Computed values

1. hexagonal scandium(III) phosphate (ScPO4) [No. 186]: HSE06 computed band gap 6.72 eV; vs lab value: ScPO4 (I41/amd): optical gap = 7.5 eV (powder, exciton peak in VUV luminescence excitation spectrum)